LaInS3 (Pnma) by r²SCAN => cell volume per atom 23.6 Å3/atom
NiTiN2 (I-42d) by r²SCAN => cell volume per atom 11.3 Å3/atom
BiSb$_4$Te$_2$ (R$\bar{3}$m) by vdW-DF-cx => cell volume per atom 31.3 Å3/atom
ScSiTe (P$\bar{3}$m1) by r2SCAN+rVV10 => cell volume per atom 24.2 Å3/atom
LiTa$_3$Os$_4$ (P4/mmm) by r²SCAN => cell volume per atom 15.2 Å3/atom
Ir$_6$InSn$_2$B$_3$ (P$\bar{6}$2m) by r²SCAN => cell volume per atom 15.1 Å3/atom
ordered Sn$_{0.5}$Ge$_{1.5}$S$_3$ (P2$_1$) by r²SCAN => cell volume per atom 26.3 Å3/atom
Ag2BiO4 (I41/a) by HSE06 => cell volume per atom 13.2 Å3/atom
GaIr$_2$O$_6$ (P4$_2$/mnm), ISPIN = 1 by r²SCAN => cell volume per atom 10.4 Å3/atom
ZnVO3F (Pca21) by r2SCAN+rVV10 => cell volume per atom 10.2 Å3/atom
Ti$_{13}$Nb$_4$O$_4$N$_{15}$ (P$\bar{3}$m1) by r²SCAN => cell volume per atom 10.2 Å3/atom
Pd$_3$Se$_4$ (Fd$\bar{3}$m) by r²SCAN => cell volume per atom 20.9 Å3/atom
Sc17RuTaMo2O36 (P1) by r²SCAN => cell volume per atom 11.3 Å3/atom
Zr$_3$N$_4$ (P2$_1$/m) by PBEsol => cell volume per atom 12.4 Å3/atom; vs experiment: Zr3N4 (I-43d): volume = 10.94 Å³/atom (diffraction)
LaSiC6 (Pmmn) by r2SCAN+D4 => cell volume per atom 12.2 Å3/atom
Ba$_3$HfTi$_2$N$_6$ (P4/nmm) by r²SCAN => cell volume per atom 16.6 Å3/atom
Li$_{16}$Ca$_8$Si$_7$O$_{28}$(O$_2$)$_2$ (I$\bar{4}$2m) by HSE06 => cell volume per atom 10.5 Å3/atom
Sr$_3$NiCu$_3$ (C2/m) by r²SCAN => cell volume per atom 25.1 Å3/atom
Sc$_5$Zr$_7$Ni$_8$Cu$_4$Sn$_{12}$ (Cm) by r²SCAN => cell volume per atom 19.3 Å3/atom
Ag$_{23}$S$_8$Br$_8$Cl (Pm) by r2SCANh => cell volume per atom 22.1 Å3/atom
InGaAl₄Te₆ (Cm, #8) by HSE06+D3 => cell volume per atom 30.1 Å3/atom
Ga$_2$S$_3$ (I4$_1$/amd) by r²SCAN => cell volume per atom 19.5 Å3/atom; vs experiment: Ga2S3 (Cc): volume = 21.34 Å³/atom (294 K, diffraction)
SrZn$_{15}$S$_{16}$ (P2$_1$) by r2SCANh => cell volume per atom 20.4 Å3/atom
Ca3O(CO4) (I4/mcm) by r²SCAN => cell volume per atom 11.0 Å3/atom